Hg5Mg2S7 (space group R-3m) by r2SCAN → density ρ 7.497 g/cm³, mean nearest-neighbour (NN) spacing 2.708 Å, unit cell dimension a 3.836 Å, unit cell dimension c 66.52 Å, mean bond length between the S site and its 6 nearest neighbours 2.724 Å
MoCrW (space group P-4m2), on the lattice of TaCrW by r2SCAN → D(E) averaged from about 0.4 eV below to about 0.4 eV above E_F 1.184 states/eV per atom
Al₂O (space group I4₁/amd) by HSE06 (remark: doubtful: it includes the strain energy of another functional's geometry) → E_form -1.15 eV/atom
C10H8N2S2 (space group P21/c), at 2 GPa by rVV10 → CBM effective mass 1.23 m_e
gray As (space group R-3m) by PBEsol+D3(BJ) → cell volume per atom 19.8 Å³ per atom; vs measured: volume = 21.52 Å³/atom (299 K, diffraction)
Ca₂Nb₂Ni₁₁Pd (space group I4/mmm) by SevenNet-0 (machine-learned potential) (remark: without LO-TO splitting) → top zone-centre optical mode 286 1/cm
Ca₂CuP₂Pd (space group P-6m2), under biaxial strain of -1% in the (0001) plane by LDA → D(E) averaged from about 0.2 eV below to about 0.2 eV above E_F 0.220 states/eV per atom, strain energy 3.097 meV atom⁻¹, average in-plane stress (σ_xx + σ_yy)/2 (tensile > 0) -2.834 GPa
NbSe₈W₃ (space group Imm2) by rev-vdW-DF2 → D(E) averaged from about 0.4 eV below to about 0.4 eV above E_F 0.314 states/eV per atom
Ag₃F₇Hf (space group R3m) by r2SCAN (remark: doubtful) → hole effective mass m_h* harmonically averaged over directions 4.390 m_e
BaGeIn₄Si₂ (space group P4/mmm) by HSE06 → calculated band gap E_g 0.00 eV
FeIrZn₆ (space group Pmm2) by r2SCAN (remark: not the ground state) → polycrystalline P-wave velocity 4.561 km s⁻¹, aggregate shear-wave velocity V_S 2.345 km s⁻¹, Debye temperature (elastic) 328.6 K
NaCl-type HgSe, pressurized to 4.5 GPa by PET-OMat-S (machine-learned potential) → cell volume per atom 22.9 Å³ per atom; vs measured: HgSe (F-43m) at ambient pressure: volume = 28.15 Å³/atom (diffraction)
MoAgPt (space group Cmmm) by HSE06 → Debye temperature (elastic) 307.7 K
Co₂Fe₅Ni (space group P4/mmm) by MEAM (force field) → Voigt–Reuss–Hill shear modulus 69.36 GPa, polycrystalline Young's modulus (Hill) 186.3 GPa, highest Gamma-point phonon wavenumber of the calculated cell 300.8 1/cm, energy per atom referenced to the I4/mmm atomic arrangement 7.494 meV atom⁻¹, polycrystalline Poisson's ratio ν (Hill average) 0.343
TaP (space group I41md), +2% uniaxial strain along [001], other dimensions held by r2SCAN → strain energy 5.750 meV atom⁻¹, longitudinal stress in uniaxial tension (+) or compression (−) 5.925 GPa
CCl₂F₂ (space group Fdd2) by r²SCAN+D3(BJ) → CBM effective mass 2.54 m_e
Al₃BCo₆Y₂ (space group P-6m2) by HSE06 (remark: doubtful) → E_form -0.35 eV/atom
Al₂FeRh (space group P4/mmm) by r2SCAN → lowest ω_opt(Γ) (< 0 if imaginary) 178.8 1/cm
AuCu₂La (space group Cmcm) by SevenNet-l3i5 (machine-learned potential) → Voigt–Reuss–Hill shear modulus 20.83 GPa, polycrystalline Young's modulus (Hill) 58.01 GPa, energy per atom referenced to the Amm2 structure -12.58 meV atom⁻¹, polycrystalline Poisson's ratio ν (Hill average) 0.393, polycrystalline P-wave velocity 3.466 km s⁻¹, aggregate shear-wave velocity V_S 1.456 km s⁻¹
ordered In₀.₄Ga₀.₆Sb (space group Cm) by PET-OMat-S (machine-learned potential) (remark: without LO-TO splitting) → top zone-centre optical mode 200 1/cm
FHMnO (space group Cmc2₁) by r2SCAN → E_form -2.00 eV/atom
Sn5C3Ge2 (space group P3m1), +1.12% shear strain between [1-100] and [11-20] by PBEsol → mean nearest-neighbour (NN) spacing 2.281 Å, shortest Sn–X distance (X in the first shell) 2.191 Å, first-shell Sn bond distance (max.) 2.294 Å
BiF₆K (space group R-3) by HISS (remark: doubtful) → hole effective mass m_h* harmonically averaged over directions 5.974 m_e
CrWN2 (space group R3m), spins 120° spiral by PBEsol → unit cell dimension a 2.856 Å, unit cell dimension c 15.80 Å, density ρ 11.77 g/cm³, mean nearest-neighbour (NN) spacing 2.099 Å
AlKSTe (space group I2₁2₁2₁), same cell size and shape as AgAlSTe by HSE06 → calculated E_g^dir 3.313 eV, hole effective mass m_h* harmonically averaged over directions 1.154 m_e
ordered In₀.₅Ga₀.₂₅Sc₀.₂₅N (space group Amm2) by PBEsol → cell volume per atom 14.1 Å³ per atom
C₄O₄Sr (space group I4₁/amd) by r2SCAN → CBM effective mass 2.65 m_e
Br₄HgPbTl₂ (space group C2/m) by HSE06 → CBM effective mass 0.33 m_e
anatase (O₂Ti), sheared by +1.12% between the [001] and [100] axes by HSE06+BSE → lowest direct exciton binding energy 0.333 eV, first bright exciton energy E_X 3.679 eV, refractive index at λ = 589 nm from the Bethe–Salpeter equation 2.545; vs measured: O2Ti (I41/amd): exciton binding = 0.18 eV (for the direct exciton, relative to the direct gap, at 20 K, by photoemission and ellipsometry, on an n-doped single crystal); unstrained O2Ti (anatase, I41/amd): refractive index = 2.55 (powder)
Cd₆S₅Te (space group R3), pressurized to 3 GPa by HSE06 → volumetric change -4.821 %
VMnCoNi (space group Pmmm) by LDA → Debye temperature (elastic) 602.8 K
Cu₃Rh₅ (space group Cmmm), same cell size and shape as Pt₅Cu₃ by r²SCAN+rVV10 → D(E) averaged from about 0.2 eV below to about 0.2 eV above E_F 1.431 states/eV per atom